First-principles data

W<sub>3</sub>Mo<sub>5</sub>N<sub>8</sub> (tungsten molybdenum nitride) (P3m1, #156), +2% biaxial strain in the (0001) plane by GGA-PBE → mean atomic volume 10.5 Å3/atom
Nb<sub>6</sub>AlSiC<sub>4</sub> (P-6m2, #187) by r²SCAN → density of electronic states g(E) within roughly 0.4 eV on either side of the Fermi level 0.363 states/eV per atom
rutile MoO<sub>2</sub> by GGA-PBEsol → mean atomic volume 11.2 Å3/atom [measured: volume = 11.02 Å³/atom (diffraction)]
MoReS3Se (P3m1), -1% biaxial strain in the (0001) plane by PBE+D3(BJ) → lattice constant a 3.104 Å, lattice parameter c 12.46 Å, mass per unit volume 7.308 g/cm3, mean nearest-neighbour (NN) spacing 2.415 Å, min. Mo–1NN distance 2.391 Å, longest Mo–X distance (X = first-shell neighbor) 2.393 Å
LiTlSnP2 (P-4m2) by MACE-MPA-0 (machine-learned potential) → mean atomic volume 28.2 Å3/atom
CrTi<sub>2</sub>HfN<sub>4</sub> (chromium titanium hafnium nitride) (P2/m, #10), +0.8% biaxial strain in the (001) plane by PET-OMat-S (machine-learned potential) → mean atomic volume 10.1 Å3/atom
SiGeO<sub>4</sub> (P2<sub>1</sub>/c, #14), +0.75% biaxial strain in the (001) plane by r²SCAN → lattice constant a 5.143 Å, unit-cell parameter b 4.340 Å, lattice parameter c 5.098 Å, mass per unit volume 5.277 g/cm3, mean nearest-neighbour (NN) spacing 1.784 Å, min. O–1NN distance 1.761 Å
Ca<sub>2</sub>NF (P-3m1, #164) by HSE06@PBE → calculated E<sub>g</sub>^dir 2.580 eV
Sr<sub>2</sub>NbSnO<sub>6</sub> (strontium niobium tin oxide) (P4/mmm, #123), at 12 GPa by PET-MAD-S 1.6 (machine-learned potential) → mean atomic volume 12.6 Å3/atom
WSSe, nanosheet by PBEsol+SOC (remark: doubtful) → ionization energy 4.89 eV
NaAuC2N2 (R-3), -0.5% biaxial strain in the (0001) plane by r²SCAN → strain perpendicular to the (0001) plane 0.232 %
Sn<sub>2</sub>Si<sub>3</sub>C<sub>4</sub>Ge (R3m, #160) by MACE-MPA-0 (machine-learned potential) → arithmetic mean of the Voigt and Reuss shear moduli 55.82 GPa, VRH Young's modulus 147.3 GPa, second-order elastic constant C<sub>11</sub> 201.9 GPa, second-order elastic constant C<sub>12</sub> 88.94 GPa, second-order elastic constant C<sub>13</sub> 97.85 GPa, second-order elastic constant C<sub>33</sub> 265.8 GPa
SnSi<sub>4</sub> (tin silicide) (R3m, #160), +2.4% biaxial strain in the (0001) plane by SevenNet-0 (machine-learned potential) → mean atomic volume 23.5 Å3/atom
Ta-Nb-Al compound TaNbAl<sub>4</sub> (P2, #3) by SCAN → density of electronic states g(E) within roughly 0.4 eV on either side of the Fermi level 0.548 states/eV per atom
Sr<sub>4</sub>HgCdGe<sub>2</sub> (strontium mercury cadmium germanide) (R-3m, #166), -2% biaxial strain in the (11-20) plane by SevenNet-l3i5 (machine-learned potential) → mean atomic volume 29.8 Å3/atom
Mn<sub>2</sub>IrCoGe<sub>2</sub> (manganese iridium cobalt germanide) (P-6m2, #187), -2% biaxial strain in the (0001) plane by GGA-PBEsol → lattice constant a 4.065 Å, lattice parameter c 5.242 Å, mass per unit volume 11.21 g/cm3, mean nearest-neighbour (NN) spacing 2.396 Å, min. Mn–1NN distance 2.494 Å, longest Mn–X distance (X = first-shell neighbor) 2.749 Å
Ba<sub>2</sub>ZrTiO<sub>6</sub> (barium zirconium titanium oxide) (Fm-3m, #225), -1% uniaxial strain along [110] by AM05 → mean atomic volume 13.5 Å3/atom
PbNi<sub>2</sub>O<sub>3</sub> (lead nickel oxide) (Cmmm, #65), at 2 GPa by LDA → magnetic moment per atom 0.08 Bohr magnetons per atom
WSeTe (P-6m2, #187) by GGA-PBE → calculated bandgap energy 0.18 eV
Cs<sub>2</sub>Li<sub>2</sub>SiO<sub>4</sub> (P-1, #2) by GGA-PBE → calculated bandgap energy 3.80 eV
Cu-Co-Ni compound Cu<sub>5</sub>Co<sub>4</sub>Ni (P4/mmm, #123) by EAM (force field) (remark: doubtful: it relaxed to a cell whose proportions differ from the given one's by over 8%) → lowest zone-center optical phonon frequency (negative if imaginary) 76.97 cm⁻¹
Ni-Au-Cu-Sn compound Ni<sub>3</sub>Au<sub>2</sub>CuSn<sub>6</sub> (P-3m1, #164) by PET-OMat-S (machine-learned potential) → mean atomic volume 19.5 Å3/atom
HfGeO<sub>4</sub> (P-4m2, #115), at 5 GPa by HSE06@PBE → calculated E<sub>g</sub>^dir 2.752 eV
InAlP2 (P-4m2), -0.5% biaxial strain in the (001) plane by GFN1-xTB (tight binding) → mean atomic volume 23.7 Å3/atom